Simulation summary

With WC, we obtain for Li3SbTe4 in Cmmm a density of states within about 0.2 eV of the Fermi level of 0.226 states/eV per atom.
With r²SCAN, we obtain for W3Au in Pm-3n (-0.8% uniaxial strain along [111]) an energy relative to the unstrained cell of 0.236 meV/atom and a uniaxial stress, positive in tension of -0.656 GPa.
With r²SCAN, we obtain for Y3Ni2MnAl3 in P-62m a net moment of 0.39 μB per atom.
Calculations on Pb2Cd3SnS6 in P3m1 with PET-OMAD-S (machine-learned potential) yield a bulk modulus of 65 GPa.
Calculations on BaSn6 intermetallic in Cmcm with vdW-DF2 (remark: doubtful: it includes the strain energy of another functional's geometry) yield an energy of formation of -0.13 eV per atom.
Calculations on post-aragonite SrCO3 in Pmmn with mTASK yield a calculated smallest direct gap of 6.912 eV.
With PET-OMAD-S (machine-learned potential), we obtain for YScCSe in P63mc a shear modulus (Hill average) of 74.17 GPa, a Young's modulus (Hill average) of 180.7 GPa, an elastic constant C11 of 193.6 GPa, an elastic constant C12 of 56.38 GPa, an elastic constant C13 of 62.83 GPa and an elastic constant C33 of 213.1 GPa.
Calculations on Ga2Al2B3As7 in R3m ((0001) in-plane biaxial strain of +1.5%) with HSE yield a strain normal to the (0001) plane of -0.555 %.
With WC, we obtain for Sc3Cu2Li intermetallic in P4/mmm a density of states within about 0.2 eV of the Fermi level of 0.839 states/eV per atom.
With HSE, we obtain for V3Mo3Si2 in R32 a volume of 13.4 Å³ per atom.
With PET-OMat-S (machine-learned potential), we obtain for CdAl4P4S in R3m a shear modulus (Hill average) of 40.77 GPa, a Young's modulus (Hill average) of 103.8 GPa, an elastic constant C11 of 136.8 GPa, an elastic constant C12 of 48.94 GPa, an elastic constant C13 of 40.53 GPa and an elastic constant C33 of 154.0 GPa.
Calculations on TaCo2 intermetallic in I41/amd with r²SCAN (remark: doubtful: it includes the strain energy of another functional's geometry) yield an energy of formation of -0.08 eV per atom.
With vdW-DF-cx, we obtain for MgRuGa intermetallic in Amm2 a density of states within about 0.2 eV of the Fermi level of 0.382 states/eV per atom.
Calculations on spinel TiS2 with LDA (VWN) yield a calculated band gap of 0.00 eV. Measurements on TiS2 (C6, P-3m1) find an optical gap of 0.7 eV (298 K, Ti1+xS2, x near 0).
With PET-OMat-S (machine-learned potential), we obtain for Ir2NiCuAl4 intermetallic in Amm2 a lowest optical phonon at the zone centre (negative if imaginary) of 86.47 cm⁻¹.
With GGA-PBEsol, we obtain for GdAgO2 in R-3m an elastic constant C44 of 8.46 GPa, a largest spin moment on one atom of 6.763 μB and a Poisson's ratio (Hill average) of 0.389.
Calculations on N in P63/mmc (-2% biaxial strain in the (0001) plane) with LDA yield a mean electron mass of 1.46 electron masses.
With GGA-PBEsol, we obtain for Mn6ZnSn intermetallic in Pm (at 4 gigapascals) a lattice constant a of 5.209 Å, a lattice constant b of 4.151 Å, a lattice constant c of 5.252 Å, a density of 8.651 g/cm³, a mean distance to the nearest neighbour of 2.453 Å and a shortest distance from Zn to its first shell of neighbours of 2.551 Å.
Calculations on Co2BiSbO6 in R-3 with GGA-PBEsol yield an energy of formation of -1.10 eV per atom.
Calculations on NiAg2 in C2/m (at 16 GPa) with HSE (remark: doubtful: the cell isn't fully relaxed) yield a density of states within about 0.2 eV of the Fermi level of 0.255 states/eV per atom, a spin polarisation near the Fermi level of -17.20 % and a largest spin moment on one atom of 0.944 μB.
Calculations on SiTe2 in Pa-3 with PET-OMat-S (machine-learned potential) yield a volume of 27.0 Å³ per atom.
With HLE17, we obtain for 2H-ScCuO2 (+2.4% [1-100]/[11-20] shear strain) a calculated smallest direct gap of 3.025 eV. When unstrained ScCuO2 (3-layer polytype, R-3m) is measured, the optical gap is 3.88 eV (powder, UV-vis absorption spectra).
With RPA@r2SCAN, we obtain for HfSbS4 in C2/m an energy of formation of -1.01 eV per atom.
With r²SCAN, we obtain for ordered In0.8Ga0.2Sb0.4As0.6 in Cm ((100) in-plane biaxial strain of +1%) a volume of 30.2 Å³ per atom.